Task: estimate the PBE+D3(BJ) result for a 2D form of ε-InSe [P-6m2] (3L).
Answer: ionization energy 5.47 eV

Q: What does DFT-r2SCAN give for In3Al3As5P [Cm]?
A: The volume is 25.0 Å³/atom.

Q: What does DFT-PBEsol give for the (110) surface of PtAgCuZn [Pmm2] (8.9 Å film) (remark: doubtful: the k-mesh, or the interpolation on it, may be too coarse)?
A: The work function is 4.95 eV.

Task: estimate the DFT-PBE result for the neutral Ag_Cu defect in Li4AgCuBi2 [R3m] (32-atom supercell).
Answer: mean outward shift of the defect site's first shell of neighbours 0.077 Å and largest shift of a host atom 0.113 Å

Task: estimate the PET-OMAD-S+D3(BJ) (machine-learned potential) result for a (001)-oriented surface of tetragonal LaNbO4 (5.7 Å thick).
Answer: surface energy 0.66 J/m2

Task: estimate the DFT-PBE result for Hg2SnSe4 [C2].
Answer: volume 30.1 Å³/atom
In experiments on Hg2SnSe4 (I-4), the volume is 27.55 Å³/atom (diffraction).

Task: estimate the DFT-r2SCAN result for the (11-20) surface of KLuS2 [R-3m] (4.0 Å film).
Answer: surface energy 0.56 J/m2

Task: estimate the DFT-PBE result for the Ge_Al defect (site 1 of 6) in Ta2NbWAl12 [Pmmm] (substitution level 1/24) (remark: doubtful: it includes the strain energy of another functional's geometry).
Answer: substitution energy 0.88 eV

Q: What does DFT-PBEsol give for MoRu2IrO8 [Pm] (remark: doubtful: the cell isn't fully relaxed)?
A: The theoretical band gap is 0.00 eV.

Task: estimate the DFT-PBEsol result for the Ga_Sn defect (site 2 of 2) in SnSi2Ge3 [P1] (substitution level 1/4).
Answer: substitution energy -0.20 eV

Q: What does PBEsol0 give for Ti3SiO8 [P-4m2]?
A: The theoretical widest gap near the Fermi level is 5.710 eV and the theoretical gap between filled and empty levels is 5.710 eV.

Q: What does DFT-PBE give for TaSiCSn [Pmm2]?
A: The density of states within about 0.4 eV of the Fermi level is 0.504 states/eV per atom.